DFT results

Compound  Symmetry  Case  measured  Theory  Remark  Result
InTeCl  P213  -  -  r2SCAN+rVV10  -  ΔEf -0.83 eV atom⁻¹
Na3YBr6  P21/c  -  -  r2SCAN+rVV10  -  computed E_gap 4.77 eV
BaY2ZnO5  Pnma  -  -  r²SCAN  -  volumetric mass density 6.14 g cm⁻³; decomposition energy ΔEd (compound minus competing phases) 1 meV/atom; energy of cohesion 6.05 eV atom⁻¹
K2ZnCH6  Pnma  -  -  r²SCAN  -  atomic volume 13.0 Å³/atom
PtRhO4  Cmmm  -  -  r²SCAN  -  ΔEf -0.78 eV atom⁻¹
BaCuGa3  I4mm  -  -  r²SCAN  -  atomic volume 21.3 Å³/atom
shandite-type Ni3In2Se2  -  -  -  PBEsol  -  smallest principal value of the phonon-limited resistivity tensor at room temperature 33.91 uOhm cm; maximum-to-minimum directional resistivity ratio 1.44; phonon-limited electrical resistivity at 77 K from the Ziman formula 6.72 uOhm cm; phonon-limited TCR at room temperature 0.36 % per K; electron momentum relaxation time at room temperature (Drude model) 12.7 fs; PBEsol plasma energy 3.19 eV
Li2Mg4Hf9N14  P-3m1  pH: 7  -  a Pourbaix diagram (r2SCAN+rVV10, with tabulated energies of ions and oxides)  -  thermodynamic driving force for aqueous decomposition at pH 7 and a potential of 1.23 V 3.51 eV atom⁻¹; fraction of non-O, non-H atoms dissolved or released as gas at pH 7 and 1.23 V 69 %; volume ratio of oxygen-containing solid products to the parent phase at pH 7 and 1.23 V 1.0
CaIrB  P-6m2  -  -  r2SCAN, from the optical spectrum  -  free-carrier plasma energy 5.09 eV
KCu2VS4  Ama2  temperature: 300  -  Boltzmann equation in PET-MAD, on a structure that the potential relaxed and DFT didn't  -  average κL at room temperature (MLIP, BTE) 0.52 W m-1 K-1; MLIP-BTE lattice thermal conductivity κL in the best-conducting direction at room temperature 0.85 W m-1 K-1; Boltzmann-transport lattice thermal conductivity κl along the poorest-conducting direction at room temperature from a machine-learned force field 0.33 W m-1 K-1; κL,max/κL,min at room temperature (MLIP, BTE) 2.59; κL,avg (300 K, isotopically pure, BTE, MLIP) 0.52 W m-1 K-1; average phonon linewidth-to-frequency ratio at room temperature from the Boltzmann transport equation with a machine-learned interatomic potential 6.0 %
BeThB2O6  Pca21  no spin  -  r²SCAN  -  atomic volume 8.7 Å³/atom
Ga2SnSiS6  P1  -  -  r2SCAN+rVV10  -  atomic volume 23.0 Å³/atom
CoS  P4/nmm  -  CoS (α): formation enthalpy -19.8 kcal/mol (298 K)  PBEsol  -  ΔEf -0.49 eV atom⁻¹
BaRh2P2  I4/mmm  -  -  r²SCAN  -  ΔEf -1.10 eV atom⁻¹
MoTcB  Fmmm  -  -  a learned potential, on a structure that the potential relaxed and DFT didn't  -  MLIP-relaxed volume (no DFT relaxation) 11.60 Å³/atom; E_f (MLIP energy and geometry, not DFT-relaxed) -0.298 eV atom⁻¹; MLP-predicted formation energy with respect to competing phases for a structure relaxed by the MLP only, without DFT 61 meV/atom
LiBF4  C2221  -  -  r²SCAN  without LO-TO splitting  top zone-centre optical mode 1118 cm-1
Pa2CuSi3  P-6m2  -  -  r²SCAN  -  magnetic moment per atom 0.00 μ_B/atom
InSnPS  P3m1  -  -  r2SCAN+rVV10  -  magnetic moment per atom 0.00 μ_B/atom
CsBiF4  P21  -  -  rev-vdW-DF2  -  volumetric mass density 5.78 g cm⁻³; decomposition energy ΔEd (compound minus competing phases) 18 meV/atom
NdAl3(BO3)4  R32  -  -  r²SCAN  4f moments left out  magnetic moment per atom 0.00 μ_B/atom
NbOI2  C2  -  -  r2SCAN+D4  -  barrier height for layer gliding 3.17 meV/Å^2; interlayer sliding barrier (at the harder gap if there are two) 3.17 meV/Å^2
LiMgPS4  I-4  -  -  PBEsol, for one domain at 0 K  -  absolute value of the piezoelectric charge constant d33 along the c axis 0.0 pC/N
Sm2CF2  P-3m1  temperature: 300  -  Boltzmann equation in r2SCAN  -  r2SCAN direction-averaged lattice thermal conductivity κL at room temperature 5.9 W m-1 K-1; κ_lat along the lowest-conductivity axis (T = 300 K, BTE, r²SCAN) 4.99 W m-1 K-1; κph anisotropy ratio (max/min, 300 K, r2SCAN-BTE) 1.27; r2SCAN average phonon linewidth-to-frequency ratio at room temperature 2.8 %; proportion of κL due to wave-like phonon tunnelling at room temperature (Boltzmann equation, r2SCAN) 4 %
ZnH4C4O4  C2  -  -  r²SCAN  -  ΔEf -0.81 eV atom⁻¹
AgPbScS3  Imm2  -  -  r²SCAN  -  atomic volume 22.8 Å³/atom
clinocervantite (SbO2)  -  -  Sb2O4 (phase not stated): formation enthalpy -213 kcal/mol (298 K)  r2SCAN+D4  -  ΔEf -1.55 eV atom⁻¹
CaH2  Fm-3m  -  CaH2 (Pnma): formation enthalpy -181.5 kJ/mol (single crystal, 298 K)  r²SCAN  -  ΔEf -0.65 eV atom⁻¹
Li2CaSiO4  I-42m  -  -  r²SCAN  -  volumetric mass density 2.97 g cm⁻³; decomposition energy ΔEd (compound minus competing phases) -19 meV/atom; energy of cohesion 5.57 eV atom⁻¹
Sb2SiO5  P21/c  -  -  PBEsol  without LO-TO splitting  top zone-centre optical mode 987 cm-1
NaAlSiO4  P21  -  NaAlSiO4 (carnegieite): density 2.51 g/cm³ (specific gravity)  r2SCAN+rVV10  -  volumetric mass density 2.47 g cm⁻³; energy of cohesion 5.98 eV atom⁻¹
Ga3BO6  Pnma  -  -  r²SCAN  -  ΔEf -2.19 eV atom⁻¹
Na2AgAsCl6  R3  -  -  r2SCAN+rVV10  -  volumetric mass density 3.09 g cm⁻³; decomposition energy ΔEd (compound minus competing phases) 51 meV/atom; energy of cohesion 2.94 eV atom⁻¹